Calculated properties

With HSE06, we obtain for the (1 0 0) CaPt$_2$Ga$_2$ surface in P4/nmm (4.1 Å thick film) a computed band gap of 0.0 eV. Calculations on a film, in (11-20) orientation, of CuIrS$_2$ (around 14 Å in thickness, indices relative to the ordered structure's axes) with BLYP yield a computed band gap of 0.2 eV. Calculations on a freestanding sheet of Hf$_2$Pt$_2$S$_3$Se$_5$ in Cm (2-layer-thick film) with rVV10 yield a computed band gap of 0.4 eV. With HSE06, we obtain for the (1 1 1) Cs$_2$BiF$_6$ surface in Fm-3m (21.5 Å thick film) a computed band gap of 0.0 eV. With r2SCAN, we obtain for CaMgAuIn in Cmc2$_1$ a computed band gap of 0.0 eV. With HISS, we obtain for the (10-11) Pd$_2$AuBi$_4$ surface in R-3m (11.8 Å thick film) a computed band gap of 0.0 eV. With HSEsol, we obtain for tetragonal CaTaNO₂ in I4/mcm a computed band gap of 2.3 eV. Experiment gives CaTaNO2 (alloy, Pnma) a band gap of 2.6 eV. Calculations on a film, in (110) orientation, of RuCuZn$_2$ (thickness t ≈ 8 Å) with MGGAC yield a computed band gap of 0.0 eV. Calculations on the (1 0 0) face of calcium orthostannate (Ca$_2$SnO$_4$) in Pbam (14.3 Å thick film) with SG4 yield a computed band gap of 1.9 eV. When bulk Ca2SnO4 (Pbam) is measured, the band gap is 5.05 eV. Calculations on the (0 0 1) face of barium tellurate (BaTeO$_4$) in P2$_1$/c (6.8 Å thick film) with sX-LDA yield a computed band gap of 4.2 eV. With r2SCAN, we obtain for Ir$_2$Pd$_2$CoNi$_3$Si$_4$ in Fmm2 a computed band gap of 0.0 eV. Calculations on the (100) surface of CsKS in P4/nmm (7.6 Å film) with MVS yield a computed band gap of 2.4 eV. With PBEsol+DMFT, we obtain for a film, in (0001) orientation, of Fe$_2$Co$_2$Ge (roughly 12 angstroms thick, using the ordered phase's crystallographic axes, outermost iron atoms replaced by ruthenium) a computed band gap of 0.0 eV. With r2SCAN+rVV10, we obtain for the (110) surface of Zr5In3 in Fmmm (5.1 Å film) a computed band gap of 0.0 eV. With r2SCAN, we obtain for the (110) surface of Ca2LaCu in P4mm (7.6 Å film) a computed band gap of 0.0 eV. Calculations on the (11-20) RhCu$_2$Al$_3$ surface in P-3m1 (6.3 Å thick film) with PBEsol yield a computed band gap of 0.0 eV. With HLE17, we obtain for V$_9$Ir in C2/m a computed band gap of 0.0 eV. Calculations on Hf$_3$Se$_4$ in P-1 with PBEsol yield a computed band gap of 0.0 eV. With PBEsol, we obtain for the (1 0 0) CsCo$_2$P$_2$ surface in I4/mmm (5.5 Å thick film) a computed band gap of 0.0 eV. With optB88-vdW, we obtain for V$_2$Ru$_4$GaSi in P4$_2$/mmc a computed band gap of 0.0 eV. With LDA, we obtain for GeGaF$_5$ in C2/c a computed band gap of 3.9 eV. Calculations on a (010) film of CrIrNi (about 8 Å thick (on the ordered crystal's own axes), with Mn for the outermost Cr) with PBEsol (remark: doubtful) yield a computed band gap of 0.0 eV. With HISS, we obtain for Cd2SSe in Pmmn a computed band gap of 1.0 eV. With rev-vdW-DF2, we obtain for RuCu$_4$Al$_2$ in I4mm a computed band gap of 0.0 eV.